r2SCAN-L run on Sr-Pt-Zn compound SrPt2Zn4 in P4_2/mnm finished: density of states N(E) averaged over approximately EF ± 0.4 eV = 0.296 states/eV per atom
DFT-PBEsol run on Mn-Pd-Ni compound MnPd6Ni in P4/mmm finished: density of states N(E) averaged over approximately EF ± 0.4 eV = 1.330 states/eV per atom, spin polarization near the Fermi level = -18.19 %, maximum local spin moment = 3.900 μB
vdW-DF-cx run on Ga2MgSe3Te in C2 (remark: doubtful: it includes the strain energy of another functional's geometry) finished: ΔEf = -0.66 eV/atom
MACE-MPA-0 (machine-learned potential) run on cadmium pyroarsenate in P-1 finished: cell volume per atom = 14.5 A^3/atom [lab value: Cd2As2O7 (C2/m): volume 13.55 Å³/atom (293 K, diffraction)]
DFT-HSE06 run on sodium magnesium bismuth oxide (Na3Mg2BiO6) in C2/m, Na-site Ca (site 1 of 2), 1-in-12 replacement (remark: doubtful) finished: computed width of the largest electronic gap close to EF = 3.300 eV
DFT-HSE06 run on Ba2CuWO6 in I4/mmm, neutral F interstitial, 30-atom cell finished: computed E_LUMO − E_HOMO = 0.000 eV, total magnetic moment per cell = 2 μB, maximum local spin moment = 0.593 μB
DFT-HSE06 run on AgCsTeCl6 (11-20) surface in P312, slab thickness = 6.9 Å finished: ionization potential = 7.35 eV
vdW-DF run on Ti-Nb-Mn compound Ti2NbMn3 in P4/mmm, neutral Mn vacancy (next to 4 Nb and 4 Ti), 24-atom host supercell, chemical potentials taken from the elemental phases (remark: doubtful: it includes the strain energy of another functional's geometry) finished: defect formation enthalpy ΔHf = 1.89 eV
DFT-r2SCAN run on Al3InAs2Sb2 in P-4m2, Sb-site P, 1-in-8 replacement finished: length of lattice vector a = 4.236 Å, cell length c = 11.96 Å, average distance from the dopant site to its 4 nearest neighbors = 2.429 Å, atomic volume change ΔΩ/Ω0 = -2.277 %
DFT (LDA) run on Zn6S3Se2Te in Cm, neutral S vacancy (site 1 of 3), 36-atom host supercell, chemical potentials taken from the elemental phases (remark: doubtful: it includes the strain energy of another functional's geometry) finished: defect formation enthalpy ΔHf = 4.35 eV
rVV10 run on hafnium zirconium titanium selenide (Hf2ZrTiSe8) in C2/m, Hf-site vanadium, 1-in-8 replacement finished: substitutional energy = 2.25 eV
PET-OMAD-S (machine-learned potential) run on α-Cu4Ti finished: cell volume per atom = 12.1 A^3/atom
DFT-r2SCAN run on Mg-Au-Ag compound Mg2AuAg in Fm-3m, Mg-site Ca, 1-in-16 replacement finished: density of states N(E) averaged over approximately EF ± 0.4 eV = 0.277 states/eV per atom
DFT-HSE06 run on CsNaCd2Sb2 in P-3m1, (11-20) surface, 7.3 Å film finished: computed Eg = 0.55 eV
DFT-r2SCAN run on tantalum titanium vanadium carbide (Ta3TiV2C6) in P3m1, neutral Ta vacancy (site 3 of 3), 48-site supercell finished: mean outward relaxation of the nearest neighbours around the defect = 0.025 Å, maximum host-atom displacement = 0.139 Å
rev-vdW-DF2 run on Rh-Sn compound Rh3Sn in Pm-3m, (111) surface plane, slab thickness = 4.5 Å finished: work function Φ = 4.87 eV
r2SCAN+rVV10 run on Mg-Au-Ga compound Mg5Au6Ga in C2/m, neutral Ga-on-Mg antisite (next to 8 Au), 24-atom host supercell, chemical potentials taken from the elemental phases (remark: doubtful: it includes the strain energy of another functional's geometry) finished: defect formation enthalpy ΔHf = 1.12 eV
PET-OMat-S (machine-learned potential) run on Cd3SSeTe (010) surface in Cc, slab thickness = 11.3 Å finished: surface energy γ = 0.22 J m-2
DFT-PBEsol run on Ta-V-Fe compound TaV2Fe3 in P4/mmm finished: B0 = 256 GPa
DFT-r2SCAN run on Ga6N5P in R3 finished: length of lattice vector a = 5.707 Å, cell length c = 16.14 Å
BEEF-vdW run on Zr5Ru in P4/mmm, Y substituting for Zr (site 3 of 3), 1 in 20 finished: density of states N(E) averaged over approximately EF ± 0.4 eV = 1.184 states/eV per atom
r2SCAN+D3(BJ) run on titanium zinc germanide (Ti2ZnGe3) in Amm2 finished: cell volume per atom = 15.4 A^3/atom
r2SCAN+D3(BJ)-ATM run on B8PAs6Sb in Cm, neutral As vacancy (site 4 of 6), 32-site supercell finished: total magnetic moment per cell = 1 μB, maximum local spin moment = 0.235 μB
DFT (LDA) run on strontium magnesium carbide (SrMg3C8) in Cm finished: computed Eg = 2.22 eV